First-principles data

We ran DFT (r2SCAN) on tetragonal Li<sub>6</sub>MgSiH<sub>4</sub> (I4/mmm) and found that its bulk modulus B<sub>0</sub> is 37 GPa.
When orthorhombic LiCuMnS<sub>2</sub> (Fdd2) is calculated with hybrid DFT (HSE06), the largest atom-resolved magnetic moment is 4.25 Bohr magnetons, the magnetization is 0.00 T and the energy by which FM order is favored over the best competing order is -73 meV per magnetic atom.
We ran DFT-PBE on hexagonal LaIrGe (P6<sub>3</sub>/mmc) and found that its E<sub>form</sub> is -0.8 eV per atom.
When monoclinic Ra<sub>3</sub>Ba<sub>5</sub>Pb<sub>4</sub> (Pm) is calculated with r²SCAN+rVV10, the calculated density is 6.65 g/cc, the energy relative to the most stable decomposition products is 20 meV atom⁻¹ and the cohesive energy E<sub>c</sub> is 3.07 eV per atom.
We ran DFT (r2SCAN) on Hg-1234 (Ba<sub>2</sub>Ca<sub>3</sub>Cu<sub>4</sub>HgO<sub>10</sub>) and found that its net magnetization is 0.0 Bohr magnetons per atom.
We ran PBEsol, at 300 K with vibrations on orthorhombic Y<sub>3</sub>Sc<sub>2</sub>Al<sub>5</sub>B<sub>20</sub> (Cmmm) and found that its mean atomic volume at T = 300 K from the PBEsol functional with lattice vibrations is 9.83 A^3/atom.
When LiOH (Ama2) is calculated with r²SCAN+rVV10, the calculated density is 1.75 g/cc, the energy relative to the most stable decomposition products is -73 meV atom⁻¹ and the cohesive energy E<sub>c</sub> is 3.94 eV per atom. Experimentally, LiOH (P4/nmm) has a density of 1.45 g/cm³ (298 K) and a cohesive energy of 1111.1 kJ/mol (standard enthalpy of atomisation at 298 K).
We ran r²SCAN+rVV10 on rhombohedral Al(SeO<sub>3</sub>)Br·6H<sub>2</sub>O (R3) and found that its calculated density is 2.38 g/cc and its cohesive energy E<sub>c</sub> is 3.80 eV per atom.
We ran DFT (r2SCAN) on cubic Nb<sub>3</sub>Hg (Pm-3n) and found that its calculated density is 10.82 g/cc, its energy relative to the most stable decomposition products is 96 meV atom⁻¹, its cohesive energy E<sub>c</sub> is 4.84 eV per atom and its total density of states (TDOS) at E<sub>F</sub> is 1.55 per eV per atom.
When Rb2GeS3 (C2/m) is calculated with r²SCAN+rVV10, the calculated density is 3.14 g/cc and the cohesive energy E<sub>c</sub> is 3.62 eV per atom.
When monoclinic MoN<sub>2</sub>Br<sub>2</sub> (C2/m) is calculated with rev-vdW-DF2, the calculated density is 4.44 g/cc, the energy relative to the most stable decomposition products is -1 meV atom⁻¹ and the total density of states (TDOS) at E<sub>F</sub> is 0.31 per eV per atom.
When TaRe5B2 (Amm2) (no spin) is calculated with DFT-PBE, the calculated density is 18.30 g/cc, the cohesive energy E<sub>c</sub> is 7.77 eV per atom and the total density of states (TDOS) at E<sub>F</sub> is 0.49 per eV per atom.
When tetragonal Be<sub>5</sub>(BF<sub>4</sub>)<sub>2</sub>F<sub>8</sub> (P-4) is calculated with DFT (r2SCAN), the calculated density is 1.39 g/cc, the energy relative to the most stable decomposition products is 23 meV atom⁻¹ and the cohesive energy E<sub>c</sub> is 5.28 eV per atom.
When B2 MnNi (Pm-3m) is calculated with DFT (r2SCAN), the calculated density is 7.57 g/cc, the cohesive energy E<sub>c</sub> is 4.23 eV per atom and the total density of states (TDOS) at E<sub>F</sub> is 0.507 per eV per atom.
We ran hybrid DFT (HSE06) on orthorhombic RbRaBr<sub>3</sub> (Pnma) and found that its calculated E<sub>g</sub> (direct) is 5.27 eV.
When Sb2O3 (C2/m) is calculated with hybrid DFT (HSE06), the calculated E<sub>g</sub> (direct) is 4.01 eV. As measured, Sb2O3 (Pccn) has a band gap of 3.32 eV (powder, UV-Vis diffuse reflectance).
We ran r²SCAN+rVV10 on rock-salt europous oxide and found that its V/N is 16 A^3/atom. Experimentally, EuO (Fm-3m) has a volume of 17.01 Å³/atom (diffraction).
We ran DFT-PBE on CsZn2AlTe4 (Ama2, no. 40) and found that its calculated E<sub>g</sub> (direct) is 1.54 eV.
We ran DFT (r2SCAN) on cubic Y<sub>2</sub>MnS<sub>4</sub> (Fd-3m) and found that its calculated density is 3.52 g/cc, its energy relative to the most stable decomposition products is 21 meV atom⁻¹ and its cohesive energy E<sub>c</sub> is 5.35 eV per atom. Experimentally, Y2MnS4 (orthorhombic, Cmcm) has a density of 3.975 g/cm³ (X-ray density).
When tetragonal dicesium sulfide (Cs<sub>2</sub>S) (P4<sub>2</sub>/mnm) is calculated with DFT-PBE, the calculated E<sub>g</sub> (direct) is 1.12 eV.
We ran hybrid DFT (HSE06) on triclinic BaBeSi<sub>2</sub>Te<sub>6</sub> (P1) and found that its calculated E<sub>g</sub> (direct) is 1.73 eV.
When Cs2BiCl5 (C2/m) is calculated with r²SCAN+rVV10, the net magnetization is 0.0 Bohr magnetons per atom.
When orthorhombic SrSbO<sub>2</sub>Cl (Cmmm) is calculated with r²SCAN+rVV10, the V/N is 19 A^3/atom.
When LuHfFe4 (F-43m) is calculated with DFT (r2SCAN), the calculated density is 10.65 g/cc, the energy relative to the most stable decomposition products is -4 meV atom⁻¹, the cohesive energy E<sub>c</sub> is 5.05 eV per atom and the total density of states (TDOS) at E<sub>F</sub> is 0.27 per eV per atom.